DFT results

Q: What does DFT-PBE give for manganese ruthenium arsenide (MnRuAs) in P-62m, no. 189?
A: The magnetic moment per atom is 1.32 μB per atom.
Experimentally, MnRuAs (P-62m) has a saturation moment per atom of 1.3 μB (Fe2P type).

Q: What does AM05 give for intermetallic Mn2Fe2PdNi3 in Pmmm, no. 47 ([010] axis strained uniaxially by -0.75%)?
A: The magnetic moment per atom is 1.82 μB per atom.

Task: estimate the PBE+U result for sodium nickel oxide (Na14Ni2O9) in P-3, no. 147.
Answer: magnetic moment per atom 0.16 μB per atom

Task: estimate the DFT-r2SCAN result for Heusler Ni2MnSn in Fm-3m.
Answer: magnetic moment per atom 1.10 μB per atom
As measured, it has a saturation moment per atom of 1 μB (L2_1 Heusler, 3 K, SQUID M(H) extrapolated from 7 T).

Task: estimate the WC result for Fe3Ni2 in Immm.
Answer: magnetic moment per atom 1.79 μB per atom
In the lab, Fe0.6Ni0.4 (alloy, Fm-3m) shows a saturation moment per atom of 1.82 μB.

Q: What does HSE03 give for an isolated sheet of manganic chloride?
A: The magnetic moment per atom is 0.25 μB per atom.

Task: estimate the PBEsol+D3(BJ) result for copper cadmium tin oxide (Cu2CdSnO4) in P-3m1, no. 164.
Answer: magnetic moment per atom 0.00 μB per atom

Q: What does PBEsol+U give for an isolated sheet of copper dichloride (remark: doubtful: it relaxed to a cell whose proportions differ from the given one's by over 8%)?
A: The magnetic moment per atom is 0.33 μB per atom.